DFT results

## KO3Br (space group R3m), under 3 GPa pressure
DFT (r2SCAN) results
atomic volume: 15.2 Å³ per atom
lab value: KO3Br (R3m) at ambient pressure: volume = 16.95 Å³/atom (diffraction)

## Li3Sb (lithium antimonide) (space group Fm-3m), under 1.5 GPa pressure
PBE+D3(BJ) results
atomic volume: 15.6 Å³ per atom
lab value: Li3Sb (Fm-3m) at ambient pressure: volume = 17.64 Å³/atom (diffraction)

## PdAgSnSb (space group P3m1)
DFT (PBEsol) results
atomic volume: 21.4 Å³ per atom

## TaGe (space group P63/mmc)
DFT-LDA results
atomic volume: 21.0 Å³ per atom

## TaNbC2 (space group P-4m2)
DFT (PBE) results
atomic volume: 14.1 Å³ per atom

## antifluorite lithium sulphide
DFT (PBE) results
atomic volume: 15.5 Å³ per atom
lab value: volume = 15.62 Å³/atom (diffraction)

## RuMo (space group R-3m)
DFT-LDA results
atomic volume: 14.2 Å³ per atom

## Ge3C (space group P-4m2)
DFT (r2SCAN) results
atomic volume: 17.0 Å³ per atom

## GaAlPSb (space group Pmm2)
PET-OMat-S (machine-learned potential) results
atomic volume: 25.2 Å³ per atom

## wurtzite silicon carbide, under 5 GPa pressure
DFT (PBEsol) results
atomic volume: 10.1 Å³ per atom
lab value: SiC (P63mc) at ambient pressure: volume = 10.34 Å³/atom (diffraction)

## A15 Zr3Sn
DFT (PBEsol) results
atomic volume: 21.5 Å³ per atom
lab value: volume = 22.31 Å³/atom (diffraction)

## fcc aluminum, under 2.5 GPa pressure
DFT (r2SCAN) results
atomic volume: 15.5 Å³ per atom
lab value: Al (Fm-3m) at ambient pressure: volume = 16.60 Å³/atom (diffraction)

## KLiTe (space group P4/nmm)
PET-OMat-S (machine-learned potential) results
atomic volume: 30.4 Å³ per atom
lab value: volume = 30.12 Å³/atom (diffraction)

## cadmoselite (cadmium selenide)
revTPSS results
atomic volume: 29.1 Å³ per atom
lab value: volume = 28.05 Å³/atom (diffraction)

## Zr2VCN2 (space group P3m1)
PET-MAD-S 1.6 (machine-learned potential) results
atomic volume: 11.2 Å³ per atom

## cesium silver bismuth chloride double perovskite (space group Fm-3m)
CHGNet 0.3.0+D3(BJ) (machine-learned potential) results
atomic volume: 31.2 Å³ per atom
lab value: volume = 31.43 Å³/atom (293 K, diffraction)